DFT results

## C2Cl4N3P (space group Cmcm, #63), -3% strain applied along the [001] axis
DFT (LDA) results
remark: doubtful
hole mass (harmonic mean over directions): 2.299 m_e

## Zr2Pd2InBi (space group I-42d, #122)
DFT (PBEsol) results
elastic constant C13: 90.63 GPa
elastic constant C33: 180.7 GPa
elastic constant C44: 58.14 GPa
Poisson's ratio (Hill average): 0.310
longitudinal speed of sound in a polycrystal: 4.563 km/s
transverse speed of sound in a polycrystal: 2.394 km/s

## CuTe (space group P4/nmm)
rVV10 results
density: 6.693 g/cm³
mean distance to the nearest neighbour: 2.640 Å
lattice constant a: 3.890 Å
lattice constant c: 6.270 Å
mean distance from the Cu site to its 8 nearest neighbours: 2.695 Å
observed: CuTe (orthorhombic, Pmmn): density = 7.09 g/cm³ (298 K)

## Co6LiZnGa4 (space group I4/mmm, #139), -0.5% biaxial strain parallel to (100)
PBEsol+DMFT results
largest lasting moment of a d shell in the paramagnet: 0.209 μB
largest instantaneous moment of a d shell: 1.376 μB
mass enhancement of the quasiparticles: 1.530

## Hf3V2O10 (space group R-3m, #166)
OFR2 results
density of states within about 0.4 eV of the Fermi level: 0.308 states/eV per atom
spin polarisation near the Fermi level: 99.41 %
largest spin moment on one atom: 1.077 μB

## Pd2ZrPb3 (space group Fmm2, #42)
optPBE-vdW results
energy of formation: -0.17 eV/atom

## Lu3CP (space group Cmcm, #63), using the Sc3CP cell parameters
DFT (PBEsol) results
elastic Debye temperature: 327.7 K

## FeNbF6 (space group Fm-3m, #225)
rVV10 results
lowest optical phonon at the zone centre (negative if imaginary): -26.50 cm⁻¹

## C6H4Br2O2Se (space group Pc, #7)
HSE06+D3 results
calculated band gap: 4.10 eV

## Cs4Li3AgTi2Te8 (space group C2), +1% biaxial strain in the (001) plane
DFT (r2SCAN) results
calculated smallest direct gap: 1.697 eV

## montroydite (mercuric oxide) (space group Pnma, #62)
r2SCAN+D3(BJ) results
volume: 16.2 Å³/atom
observed: volume = 16.07 Å³/atom (diffraction)

## Sn6Ge5Si (space group P3m1)
SevenNet-l3i5 (machine-learned potential) results
bulk modulus: 47 GPa